According to PBEsol+DMFT, CrWB2 (I41md, tetragonal) has a largest long-lived d-shell local moment in the paramagnetic state of 0.272 Bohr magnetons, a highest instantaneous on-site magnetic moment of the d electrons of 1.895 Bohr magnetons and a mass enhancement m*/m of 1.206. According to DFT-LDA, Bi2S3O12 (C2/c, monoclinic) has a theoretical max. energy gap near EF of 4.295 eV and a theoretical electronic gap between occupied and empty levels of 4.295 eV. At the MVS level, the (100) surface of BaNiAuP (P4/nmm, tetragonal) (thickness t = 7.7 Å) shows a workfunction of 3.3 eV. At the r2SCAN meta-GGA level, CuI3 (P-1, triclinic) shows a cell parameter a of 6.548 Å, a b of 7.053 Å and a c of 7.090 Å. According to r2SCAN0, a neutral missing Sb atom (next to 3 Al and 1 Ga) in Ga2AlSb3 (P63mc, hexagonal) (36 atoms/cell) has a theoretical max. energy gap near EF of 0.639 eV, a theoretical electronic gap between occupied and empty levels of 0.639 eV and a largest local spin magnetic moment μ_spin of 0.232 Bohr magnetons. According to r2SCAN meta-GGA, Cs2PtI2Br2 (Pmm2, orthorhombic) has a volume of 47 Å^3/atom. At the HSE06 hybrid DFT level, As substituting for Te in Li8N2Te (I41md) (1 in 4) (remark: doubtful) shows a total magnetic moment per cell of 0.250 Bohr magnetons and a largest local spin magnetic moment μ_spin of 0.041 Bohr magnetons. According to DFT (PBEsol), a neutral missing Sr atom (site 2 of 2) in Sr3Cu4As4 (P-3m1, trigonal) (pure-element reservoirs, 33-atom supercell) has an E_form of 3.8 eV. At the BLYP level, Ir4Bi3SbSe4 (R3, rhombohedral) (remark: doubtful: it includes the strain energy of another functional's geometry) shows a mixing enthalpy with respect to P213 IrBiSe and P213 IrSbSe of 3.955 meV per atom. At the r2SCAN meta-GGA level, neutral interstitial Li in Y6VO12 (R-3, rhombohedral) (38 atoms/cell) (remark: doubtful) shows a DOS within ~0.4 eV of EF of 0.402 states/eV per atom and a total magnetic moment per cell of 0.991 Bohr magnetons. Experiment gives BP (F-43m) a band gap of 2.0 eV (298 K). According to DFT-LDA, wurtzite BP has a theoretical bandgap energy of 0.9 eV. According to r2SCAN+D3(BJ), Y2I3 (C2/m) has a cell parameter a of 18.74 Å, a b of 4.069 Å and a c of 10.91 Å. In the lab, CuSe2 (Pa-3) shows a band gap of 0 eV (a metal, no gap). At the SCAN+rVV10 level, CuSe2 (P63/mmc, hexagonal) shows a theoretical bandgap energy of 0.0 eV. According to optB88-vdW, the (010) surface of Hf2ZrRhAu2Al3 (Amm2) (11.6 Å film) (remark: doubtful: it includes the strain energy of another functional's geometry) has an E_surf of 2.0 J/m2. At the MACE-MPA-0 (machine-learned potential) level, Ti3Te2Se2 (Pm) shows a K0 of 47 GPa. At the TPSSh level, a neutral Hf interstitial in MgY2HfO6 (R3) (40-atom cell) shows a theoretical max. energy gap near EF of 3.757 eV and a theoretical electronic gap between occupied and empty levels of 0.938 eV. At the r2SCAN+D3(BJ) level, As replacing Sn in Ca2Pt2Sn (C2/m, monoclinic) (1 of 6 replaced) shows a DOS within ~0.4 eV of EF of 0.406 states/eV per atom. According to MGGAC, a neutral Mg-on-Mn antisite in Mg3MnN3 (P3) (42-atom cell) (remark: doubtful: the moment doesn't fit the electron count, so bands are partly filled on this k-mesh) has a total magnetic moment per cell of 2.416 Bohr magnetons and a largest local spin magnetic moment μ_spin of 2.119 Bohr magnetons. According to r2SCAN+SOC, La replacing Ba in monoclinic BaBiO3 (C2/m, monoclinic) (1 of 6 replaced) has a theoretical max. energy gap near EF of 0.599 eV and a theoretical electronic gap between occupied and empty levels of 0.000 eV. At the r2SCAN+rVV10 level, Rb3NaRu2O8 (P-3m1, trigonal) shows a largest local spin magnetic moment μ_spin of 0.903 Bohr magnetons. At the r2SCAN+SOC level, the (100) surface of IrCu (C2/m) (4.3 Å film) shows a workfunction of 5.2 eV. At the DFT-LDA level, Ni replacing Pt in Y2Pt (Pnma, orthorhombic) (1 of 8 replaced) shows a DOS within ~0.4 eV of EF of 0.953 states/eV per atom. At the r2SCAN+rVV10 level, the (10-10) surface of La3FeAl3Si2 (P-62m, hexagonal) (thickness t = 6.1 Å) shows a workfunction of 2.8 eV. According to r2SCAN meta-GGA, Cu replacing Ni in Ni2Mn3O8 (C2/m, monoclinic) (1 of 8 replaced) has a cell parameter a of 9.326 Å, a b of 5.655 Å, a c of 4.858 Å, an average bond length at the dopant site (5 nearest neighbors) of 2.006 Å and a volumetric strain based on volume per atom of 0.319 %.